Simulation summary

Compound; Symmetry; Case; Theory; Remark; Maximum zone-center phonon frequency (no LO-TO splitting) [1/cm]; experiment
orthorhombic ordered Si0.5Sn0.5; Pmma, #51; -3% uniaxial strain along [010]; r²SCAN; without LO-TO splitting; 410; -
tetragonal ordered In0.5Al0.5P; P-4m2, #115; -1% uniaxial strain along [001]; GFN1-xTB (tight binding); without LO-TO splitting; 369; -
orthorhombic ordered Hf0.5Zr0.5O2; Cmmm, #65; +0.8% uniaxial strain along [001]; PBEsol; without LO-TO splitting; 782; -
BaSnN3; Pm-3m; at 3 GPa; PBE; without LO-TO splitting; 641; -
hexagonal As1 Cs2 Se1 Y1; P-6m2, #187; +2.4% uniaxial strain along [11-20], other dimensions held; PBEsol; without LO-TO splitting; 211; -
tetragonal Lu1 O4 Ta1; P-4m2, #115; at 10 GPa; PET-OMAD-S+D3(BJ) (machine-learned potential); without LO-TO splitting; 700; -
wurtzite CdS; -; -2.4% biaxial strain in the (0001) plane, other dimensions held; PET-MAD-S 1.6+D3(BJ) (machine-learned potential); without LO-TO splitting; 326; CdS (F-43m): highest zone-centre phonon 246 cm⁻¹ (film, 4.1 nm, 100 K, in situ resonant Raman)
HfTiB4; P6/mmm; -; WC; without LO-TO splitting; 880; -
C; -; free-standing 2D crystal, -1.2% biaxial strain in its plane; SevenNet-0 (machine-learned potential); without LO-TO splitting; 1444; -
CsCl-type CoFe; -; at 1.5 GPa; SevenNet-0 (machine-learned potential); without LO-TO splitting; 236; -
rhombohedral Ge4 Ni1 Pt3 Zr4; R3m, #160; -; MACE-MPA-0 (machine-learned potential); without LO-TO splitting; 240; -
Y3InC; Pm-3m; +2.4% biaxial strain in the (110) plane, other dimensions held; r²SCAN; without LO-TO splitting; 339; -
tetragonal Ca2 Na1 Nb3 O10; P4/mmm, #123; -; PBE; without LO-TO splitting; 906; -
gamma-MoC; -; -; SevenNet-l3i5 (machine-learned potential); without LO-TO splitting; 506; -
tetragonal As1 Hg1 Na1; P4/nmm, #129; -; PBEsol; without LO-TO splitting; 176; -
ScGaAlN3; P3m1; -; MACE-MPA-0+D3(BJ) (machine-learned potential); without LO-TO splitting; 689; -